Simulation summary

* Cu3TlS2 in C2/m, monoclinic: r2SCAN0 computed minimum vertical band gap 2.256 eV
* BiFrBr6 in R-3, rhombohedral: HSE06 hybrid DFT computed minimum vertical band gap 1.360 eV
* γ-CuI in F-43m, cubic: GW (G0W0 from PBE) computed minimum vertical band gap 2.151 eV [measured: band gap 3.1 eV (approximate value)]
* ZnO2 in Pa-3, cubic, -3% isotropic strain within the (001) plane: TASK computed minimum vertical band gap 3.491 eV
* ordered AlAs0.75Sb0.25 in Pmm2, orthorhombic, 6 GPa: HSE06 hybrid DFT computed minimum vertical band gap 1.365 eV
* Zn2Ca2O2SeTe in P3m1, trigonal: WC computed minimum vertical band gap 0.816 eV
* CdIn2SnO6 in R3: RS-DDH computed minimum vertical band gap 3.116 eV
* InBN2 in P-4m2, tetragonal: MS2 computed minimum vertical band gap 0.939 eV
* MgHg2Se3 in P63mc: ωB97X computed minimum vertical band gap 4.733 eV
* Ga5P4As in R3m: B1WC computed minimum vertical band gap 2.267 eV [measured: GaP0.8As0.2 (alloy, F-43m): smallest direct gap 2.44 eV (polycrystal, 1e+17 carriers per cm³, 300 K, electroreflectance)]
* Cs2MgH4 in I4/mmm, +1.6% uniaxial strain along [100]: DFT-LDA computed minimum vertical band gap 2.989 eV
* InGa4P3As2 in Imm2: rMGGAC computed minimum vertical band gap 2.206 eV
* HgNa2Cs2P2 in R-3m, rhombohedral: HSE06 hybrid DFT computed minimum vertical band gap 1.539 eV
* ZnCdSSe in Cm, at 1.5 GPa: HSE06 hybrid DFT computed minimum vertical band gap 2.194 eV [measured: Cd0.5Zn0.5S0.5Se0.5 (wurtzite, P63mc): band gap 2.43 eV (film, 300 K, optical transmission)]
* SnRb2Cl2I4 in C2/m, monoclinic: HSE06 hybrid DFT computed minimum vertical band gap 1.731 eV
* Hf3Pt2SSe9 in P3m1, -0.5% uniaxial strain along [1-100]: rVV10 (remark: doubtful: the gap is so narrow that the bands may be crossed or inverted) computed minimum vertical band gap 0.853 eV
* Li2BeCl4 in I-42m, tetragonal: LDA (VWN) computed minimum vertical band gap 5.928 eV
* CsNO2 in Cm, monoclinic: DFT-LDA computed minimum vertical band gap 2.506 eV
* tetragonal CaCl2: r2SCAN meta-GGA computed minimum vertical band gap 5.947 eV [measured: CaCl2 (Pnnm): band gap 10.5 eV (single crystal, XPS and quantum yield)]
* MgNaP in R-3m, rhombohedral, using the NaMgAs cell parameters: DFT-LDA computed minimum vertical band gap 1.189 eV
* ordered AlP0.5Sb0.5 in Pmc21, orthorhombic, +0.5% isotropic strain within the (001) plane: PBE0 computed minimum vertical band gap 2.100 eV
* chalcopyrite BeGeN2, +0.8% isotropic strain within the (100) plane: TM (remark: doubtful: the cell isn't fully relaxed) computed minimum vertical band gap 3.234 eV [measured: unstrained BeGeN2 (Pmc21): band gap 4.9 eV (powder, diffuse reflectance)]
* MgGeN2O8 in C2/m, monoclinic: r2SCAN meta-GGA computed minimum vertical band gap 2.710 eV
* ordered Cd0.75Zn0.25Se0.75Te0.25 in Pm, monoclinic, -2.4% biaxial strain in (010), no Poisson relaxation: r2SCAN+SOC computed minimum vertical band gap 1.158 eV